Calculations on silver tetrabromomercurate (Ag2HgBr4) (space group P-42m) with TASK yield a calculated excess of the least direct gap over the band gap in TASK of 0.00 eV.
Experiment gives TaSn2 (Fddd) a volume of 22.04 Å³/atom (diffraction). With DFT-r2SCAN, we obtain for TaSn2 intermetallic (space group Fddd) a volume of 22 Å³ per atom.
With DFT-r2SCAN, we obtain for rhombohedral BiI3 (space group R-3) a mean electron mass of 0.74 electron masses.
With r²SCAN with independent particles and HSE06's gap, at 589 nm, we obtain for KLiSe (space group P4/nmm) a birefringence at 589 nm, if that lies below the direct gap of 0.018 and a refractive index at 589 nm, if that lies below the direct gap of 2.05.
With r²SCAN+U, we obtain for the iron rhodium oxide FeRhO3 (space group R-3) a net moment of 0.0 μB per atom.
With DFT-r2SCAN, we obtain for MgHgCd intermetallic (space group P4mm) a lowest plasma frequency of any direction of 8.17 eV, a highest plasma frequency of any direction of 8.42 eV, a root-mean-square Fermi velocity of 13.49 10⁵ m/s, a resistivity times mean free path of 10.1 10⁻¹⁶ Ω m², a resistivity times mean free path, along the best axis of 9.6 10⁻¹⁶ Ω m² and a resistivity times mean free path, along the worst axis of 10.4 10⁻¹⁶ Ω m².
With r²SCAN+rVV10, we obtain for LiHgBS3 (space group P-6c2) an energy of formation of -0.7 eV per atom.
Calculations on the thallium calcium oxide Tl2CaO4 (space group Cmc21) (spin polarisation off) with DFT-r2SCAN yield a density of 8.77 g/cm³ and a cohesive energy of 4.01 eV/atom.
Calculations on the zirconium telluride Zr3Te (space group Pm-3m) with DFT-r2SCAN yield a volume of 22 Å³ per atom.
Calculations on KTi2CO2 (space group P-3m1) with DFT-r2SCAN yield a resistivity at 300 K of a square wire 8 nm wide in r2SCAN of 32.9 μΩ cm.
Calculations on CaTiGeO5 (space group P21/c) with r²SCAN with independent particles and HSE06's gap yield an electronic permittivity by independent particles of 3.88, a Abbe number of 27.9, a spread of the onset of absorption between polarisations of 0.28 eV and an absorption coefficient at 589 nm of 0.00 per μm.
Calculations on strontium fluoroiodide (SrIF) (space group Pnma) with DFT-r2SCAN yield a volume of 28 Å³ per atom.
When ZrP (P63/mmc) is measured, the density is 5.57 g/cm³ (β, X-ray). With DFT-r2SCAN, we obtain for TiP-type zirconium monophosphide a density of 5.42 g/cm³, an energy above competing phases of -266 meV/atom, a cohesive energy of 6.10 eV/atom and a states at Fermi level of 0.31 per eV per atom.
With DFT-r2SCAN, we obtain for Y5Ru3 intermetallic (space group P63/mcm) an energy of formation of -0.3 eV per atom.
Calculations on the sodium titanium selenide Na2TiSe3 (space group C2/m) with r²SCAN, on the structure from r²SCAN+rVV10, of the electrons alone yield a refractive index in r2SCAN of 3.026 and a birefringence in r2SCAN of 0.839.
With r²SCAN, from the optical spectrum, we obtain for ScNi4Au intermetallic (space group F-43m) a plasma energy of the free electrons of 3.35 eV.